First-principles data

compound	symmetry	method	result	observed
Fe₂PdO₅	C2/c, no. 15	r²SCAN+U	maximum local spin magnetic moment μ_spin within a sphere 3.82 Bohr magnetons; altermagnetic stabilisation energy, min E_other − min EAM -6.8 meV per magnetic atom	-
RuPd₂Pt₉	P4/mmm, no. 123	r2SCAN meta-GGA	maximum local spin magnetic moment μ_spin within a sphere 1.77 Bohr magnetons	-
TiVSb	Pmmn, no. 59	r2SCAN meta-GGA	maximum local spin magnetic moment μ_spin within a sphere 1.52 Bohr magnetons	-
NiPt6Cu2	Fmmm	r2SCAN meta-GGA	maximum local spin magnetic moment μ_spin within a sphere 1.14 Bohr magnetons	-
FeScO₃	Pnma, no. 62	r²SCAN+U	maximum local spin magnetic moment μ_spin within a sphere 3.91 Bohr magnetons; splitting between spin-up and spin-down bands averaged over the top 1 eV of filled states 0.031 eV; mean spin-splitting energy over the first 1 eV of the unoccupied bands 0.008 eV; altermagnetic stabilisation energy, min E_other − min EAM 20 meV per magnetic atom	FeScO3 (R3c): ordered moment 3.71 μB (for Fe, 5 K, neutron powder diffraction)
Cr₆Rh₅Ir	Immm, no. 71	r2SCAN meta-GGA	maximum local spin magnetic moment μ_spin within a sphere 2.88 Bohr magnetons	-
PbPaUS₆	P-31c, no. 163	r²SCAN+rVV10	maximum local spin magnetic moment μ_spin within a sphere 1.18 Bohr magnetons	-
MgMnTeO₆	P-31c, no. 163	r²SCAN+U	maximum local spin magnetic moment μ_spin within a sphere 2.59 Bohr magnetons	-
triplite-type Co2(PO4)F	C2/c	r²SCAN+U	maximum local spin magnetic moment μ_spin within a sphere 2.63 Bohr magnetons; splitting between spin-up and spin-down bands averaged over the top 1 eV of filled states 0.025 eV; mean spin-splitting energy over the first 1 eV of the unoccupied bands 0.009 eV; altermagnetic stabilisation energy, min E_other − min EAM -0.5 meV per magnetic atom	-
VCoRuAl	F-43m	r2SCAN meta-GGA	maximum local spin magnetic moment μ_spin within a sphere 1.34 Bohr magnetons	-
KCuCl₂F	I4/mcm, no. 140	r²SCAN+U	maximum local spin magnetic moment μ_spin within a sphere 0.68 Bohr magnetons; altermagnetic stabilisation energy, min E_other − min EAM -10 meV per magnetic atom	-
BaCaNiF₇	P2₁/c, no. 14	r²SCAN+U	maximum local spin magnetic moment μ_spin within a sphere 0.91 Bohr magnetons; splitting between spin-up and spin-down bands averaged over the top 1 eV of filled states 0.006 eV; mean spin-splitting energy over the first 1 eV of the unoccupied bands 0.002 eV	-